## tetragonal Ce2AsCl2I (P4mm, no. 99)
PET-OMat-S (machine-learned potential) results
elastic stiffness c44: 8.43 GPa
polycrystalline Poisson's ratio ν (Hill average): 0.341
aggregate compressional wave velocity V_P: 3.468 km/s
shear sound speed (polycrystalline): 1.705 km/s
Debye temperature derived from elastic moduli: 190.4 K

## CuSbN2 (I-42d)
vdW-DF2 results
elastic stiffness c44: 54.44 GPa
polycrystalline Poisson's ratio ν (Hill average): 0.323
aggregate compressional wave velocity V_P: 5.074 km/s
shear sound speed (polycrystalline): 2.594 km/s
Debye temperature derived from elastic moduli: 351.6 K

## Cs2HfClBr5 (I4mm)
PET-OMat-S (machine-learned potential) results
elastic stiffness c44: 4.28 GPa
polycrystalline Poisson's ratio ν (Hill average): 0.293
aggregate compressional wave velocity V_P: 1.707 km/s
shear sound speed (polycrystalline): 0.924 km/s
Debye temperature derived from elastic moduli: 90.78 K

## hexagonal HfPdP (P-62m, no. 189)
PET-OMat-S (machine-learned potential) results
elastic stiffness c44: 80.79 GPa
polycrystalline Poisson's ratio ν (Hill average): 0.339
aggregate compressional wave velocity V_P: 4.632 km/s
shear sound speed (polycrystalline): 2.285 km/s
Debye temperature derived from elastic moduli: 304.0 K

## rhombohedral WTi3S4Se4 (R3m, no. 160)
SevenNet-l3i5 (machine-learned potential) results
elastic stiffness c44: 12.14 GPa
polycrystalline Poisson's ratio ν (Hill average): 0.332
aggregate compressional wave velocity V_P: 3.423 km/s
shear sound speed (polycrystalline): 1.716 km/s
Debye temperature derived from elastic moduli: 207.7 K

## RhIn2 (Fm-3m)
HSE06 results
elastic stiffness c44: 31.56 GPa
polycrystalline Poisson's ratio ν (Hill average): 0.362
aggregate compressional wave velocity V_P: 4.110 km/s
shear sound speed (polycrystalline): 1.909 km/s
Debye temperature derived from elastic moduli: 232.0 K

## tetragonal Ni2PdAl (P4/mmm, no. 123)
SevenNet-0 (machine-learned potential) results
elastic stiffness c44: 85.67 GPa
polycrystalline Poisson's ratio ν (Hill average): 0.338
aggregate compressional wave velocity V_P: 5.306 km/s
shear sound speed (polycrystalline): 2.627 km/s
Debye temperature derived from elastic moduli: 378.7 K

## PbLiSeF (P4/nmm)
PET-MAD-S 1.6 (machine-learned potential) results
elastic stiffness c44: 15.99 GPa
polycrystalline Poisson's ratio ν (Hill average): 0.318
aggregate compressional wave velocity V_P: 3.343 km/s
shear sound speed (polycrystalline): 1.726 km/s
Debye temperature derived from elastic moduli: 214.7 K

## tetragonal Fe3Al4 (I4/mmm, no. 139)
PBEsol results
remark: doubtful: the cell is unstable against strain in DFT
elastic stiffness c44: 152.1 GPa
polycrystalline Poisson's ratio ν (Hill average): 0.238
aggregate compressional wave velocity V_P: 7.183 km/s
shear sound speed (polycrystalline): 4.213 km/s
Debye temperature derived from elastic moduli: 600.8 K

## tetragonal ZnIn2GeAs4 (I-42m, no. 121), on the lattice of ZnIn2SnAs4
PET-OMat-S (machine-learned potential) results
elastic stiffness c44: 36.56 GPa
polycrystalline Poisson's ratio ν (Hill average): 0.215
aggregate compressional wave velocity V_P: 3.983 km/s
shear sound speed (polycrystalline): 2.399 km/s
Debye temperature derived from elastic moduli: 260.1 K

## rhombohedral Zr2SnB (R-3m, no. 166)
MACE-MPA-0 (machine-learned potential) results
elastic stiffness c44: 18.49 GPa
polycrystalline Poisson's ratio ν (Hill average): 0.322
aggregate compressional wave velocity V_P: 4.000 km/s
shear sound speed (polycrystalline): 2.049 km/s
Debye temperature derived from elastic moduli: 255.4 K

## tetragonal BePbN2 (I-42d, no. 122)
MACE-MPA-0 (machine-learned potential) results
elastic stiffness c44: 95.10 GPa
polycrystalline Poisson's ratio ν (Hill average): 0.304
aggregate compressional wave velocity V_P: 5.440 km/s
shear sound speed (polycrystalline): 2.888 km/s
Debye temperature derived from elastic moduli: 419.6 K

## tetragonal MgSb2O6 (P-421m, no. 113), on the lattice of MgBi2O6
PBEsol results
elastic stiffness c44: 55.09 GPa
polycrystalline Poisson's ratio ν (Hill average): 0.192
aggregate compressional wave velocity V_P: 5.596 km/s
shear sound speed (polycrystalline): 3.454 km/s
Debye temperature derived from elastic moduli: 480.1 K

## hexagonal ScZrNi4Al2 (P-6m2, no. 187)
SevenNet-l3i5 (machine-learned potential) results
elastic stiffness c44: 44.43 GPa
polycrystalline Poisson's ratio ν (Hill average): 0.354
aggregate compressional wave velocity V_P: 5.859 km/s
shear sound speed (polycrystalline): 2.788 km/s
Debye temperature derived from elastic moduli: 381.4 K

## tetragonal Ag2InGaS4 (I-42m, no. 121)
MACE-MPA-0 (machine-learned potential) results
elastic stiffness c44: 24.13 GPa
polycrystalline Poisson's ratio ν (Hill average): 0.350
aggregate compressional wave velocity V_P: 4.138 km/s
shear sound speed (polycrystalline): 1.986 km/s
Debye temperature derived from elastic moduli: 231.4 K

## hexagonal Li4IrAuIn2 (P-6m2, no. 187)
PET-MAD-S 1.6 (machine-learned potential) results
elastic stiffness c44: 8.24 GPa
polycrystalline Poisson's ratio ν (Hill average): 0.389
aggregate compressional wave velocity V_P: 3.160 km/s
shear sound speed (polycrystalline): 1.347 km/s
Debye temperature derived from elastic moduli: 173.1 K

## rhombohedral CaSiF6 (R-3, no. 148)
PET-MAD-S 1.6 (machine-learned potential) results
elastic stiffness c44: 35.53 GPa
polycrystalline Poisson's ratio ν (Hill average): 0.011
aggregate compressional wave velocity V_P: 3.754 km/s
shear sound speed (polycrystalline): 2.641 km/s
Debye temperature derived from elastic moduli: 359.6 K

## tetragonal Nb2Mn3Al (P4/mmm, no. 123)
PET-OMat-S (machine-learned potential) results
elastic stiffness c44: 61.25 GPa
polycrystalline Poisson's ratio ν (Hill average): 0.299
aggregate compressional wave velocity V_P: 5.942 km/s
shear sound speed (polycrystalline): 3.180 km/s
Debye temperature derived from elastic moduli: 439.0 K

## tetragonal CoPt2Ni3Si6 (P4mm, no. 99)
MACE-MPA-0 (machine-learned potential) results
elastic stiffness c44: 86.82 GPa
polycrystalline Poisson's ratio ν (Hill average): 0.335

## trigonal Fr2HfH6 (P-3m1, no. 164)
PET-MAD-S 1.6 (machine-learned potential) results
elastic stiffness c44: 6.98 GPa
polycrystalline Poisson's ratio ν (Hill average): 0.265
aggregate compressional wave velocity V_P: 1.928 km/s
shear sound speed (polycrystalline): 1.090 km/s
Debye temperature derived from elastic moduli: 129.3 K

## trigonal BaMnO3 (P-3m1, no. 164)
SevenNet-0 (machine-learned potential) results
remark: not the ground state
elastic stiffness c44: 25.46 GPa
polycrystalline Poisson's ratio ν (Hill average): 0.377
aggregate compressional wave velocity V_P: 4.865 km/s
shear sound speed (polycrystalline): 2.163 km/s
Debye temperature derived from elastic moduli: 305.8 K
expt.: BaMnO3 (15R hexagonal perovskite, R-3m): Debye temperature = 358 K (ceramic, calorimetric, relaxation calorimetry)

## tetragonal ScPt6Zn (P4/mmm, no. 123)
SevenNet-l3i5 (machine-learned potential) results
elastic stiffness c44: 77.39 GPa
polycrystalline Poisson's ratio ν (Hill average): 0.355
aggregate compressional wave velocity V_P: 4.141 km/s
shear sound speed (polycrystalline): 1.961 km/s
Debye temperature derived from elastic moduli: 262.1 K

## tetragonal ordered Ge0.625Si0.375 (P-4m2, no. 115)
GFN1-xTB (tight binding) results
elastic stiffness c44: 45.25 GPa
polycrystalline Poisson's ratio ν (Hill average): 0.289
empirical Vickers hardness estimate: 5.675 GPa
aggregate compressional wave velocity V_P: 5.640 km/s
shear sound speed (polycrystalline): 3.074 km/s
Debye temperature derived from elastic moduli: 357.1 K

## tetragonal Y2SbO2 (I4/mmm, no. 139)
SevenNet-l3i5 (machine-learned potential) results
elastic stiffness c44: 12.76 GPa
polycrystalline Poisson's ratio ν (Hill average): 0.353
aggregate compressional wave velocity V_P: 4.449 km/s
shear sound speed (polycrystalline): 2.122 km/s
Debye temperature derived from elastic moduli: 261.2 K